Calculated properties

Compound, Symmetry, Case, Functional, Remark, Result, measured
trigonal TlGeVCl₆, P312, "point defect Hᵢ[0], 27-atom cell", WC, -, calculated largest energy gap near the Fermi level 1.141 eV; calculated electronic gap between occupied and empty levels 0.021 eV, -
rhombohedral Hf₅N₄ (101̄1), R3̄m, 5.5 Å film, GGA-PBEsol, -, work function Φ 4.0 eV, -
tetragonal CeRuSiH, P4/nmm, "point defect v_H[0], 32-atom cell, from the pure elements", N12, doubtful: it includes the strain energy of another functional's geometry, E_form 0.6 eV, -
tetragonal ScCoFeGe₂, I4̄m2, -, SevenNet-l3i5 (machine-learned potential), -, c44 42.88 GPa; Poisson's ratio (Hill) 0.379; longitudinal sound speed in the polycrystalline material 5.034 km/s; transverse sound velocity v_t of the polycrystalline aggregate 2.226 km/s; Debye temperature from elastic wave velocities 303.8 K, -
orthorhombic Nb₃As₂P, Imm2, -, GGA-PBEsol, without LO-TO splitting, highest Γ-point phonon frequency 399 cm-1, -
trigonal Pd₂Ag₇, P3̄1m, -, GGA-PBEsol, doubtful, DOS within ~0.2 eV of E_F 0.343 states/eV per atom, -
hexagonal TaVGe, P6̄2m, "point defect Sn_V, 1 in 9", PBEsol+DMFT, -, largest local d moment surviving at long times in the paramagnet 0.628 Bohr magnetons; maximum instantaneous local moment of a d shell 1.963 Bohr magnetons, -
MgZn2O3, Pm, "neutral Mg vacancy (site 2 of 2), 24-atom cell", r2SCAN+D3(BJ), -, calculated largest energy gap near the Fermi level 1.752 eV; calculated electronic gap between occupied and empty levels 0.000 eV, "MgZn2O3 (alloy, P63mc): band gap = 3.99 eV (film, optical transmission)"